Simulation summary

* monoclinic C12H14N2NiO4 (C2/c): r2SCAN+rVV10 magnetic moment 0.00 μB/atom
* Sr2Y3Sn4 (P21/c): r2SCAN magnetic moment 0.10 μB/atom
* KCr5O8 (C2/m): r2SCAN+U magnetic moment 0.00 μB/atom
* orthorhombic HfMn2SiC (Cmcm): r2SCAN magnetic moment 0.00 μB/atom
* monoclinic CaVO3 (C2/c): r2SCAN+U magnetic moment 0.00 μB/atom
* triclinic KYb(SO4)2 (P-1): r2SCAN magnetic moment 0.08 μB/atom
* tetragonal Cs3Ru2OCl10 (I4/mmm): r2SCAN+rVV10 magnetic moment 0.00 μB/atom
* orthorhombic V6WRu5 (Cmmm): r2SCAN magnetic moment 0.25 μB/atom
* SrMnB2O5 (Pbca): r2SCAN+U magnetic moment 0.00 μB/atom
* monoclinic Y8Pd2Pt (C2/m): r2SCAN magnetic moment 0.06 μB/atom
* tetragonal MnCo3Al4 (P4/mmm): r2SCAN magnetic moment 0.25 μB/atom
* orthorhombic Sr2AlZrS5 (Cmc21): r2SCAN magnetic moment 0.04 μB/atom
* triclinic Fr4FeGa3S8 (P1): r2SCAN+rVV10 magnetic moment 0.00 μB/atom
* rhombohedral Fe3Ni2 (R-3m): r2SCAN magnetic moment 1.98 μB/atom [measured: Fe0.6Ni0.4 (alloy, Fm-3m): saturation moment per atom 1.8 μB (experimental value quoted from Swartzendruber et al.)]
* orthorhombic La2FeIr2 (Immm): r2SCAN magnetic moment 0.00 μB/atom
* triclinic C14H12CuN6O2S2 (P-1): r2SCAN+rVV10 magnetic moment 0.03 μB/atom
* triclinic Cs2P (P-1): r2SCAN+rVV10 magnetic moment 0.20 μB/atom
* Fe2PdPt3 (Fddd): r2SCAN magnetic moment 1.31 μB/atom
* CsLiFe2Cl8 (C2/m): r2SCAN+U+rVV10 magnetic moment 0.00 μB/atom
* MnF2 (Pa-3): r2SCAN+U magnetic moment 0.00 μB/atom
* orthorhombic MnCo5Zn6 (Immm): r2SCAN magnetic moment 0.00 μB/atom
* monoclinic Cr2TaS6 (C2/m): r2SCAN+rVV10 magnetic moment 0.00 μB/atom
* monoclinic Y2UPuP4 (P2/m): r2SCAN magnetic moment 0.00 μB/atom
* orthorhombic Li4CoF6 (Cmcm): r2SCAN+U magnetic moment 0.27 μB/atom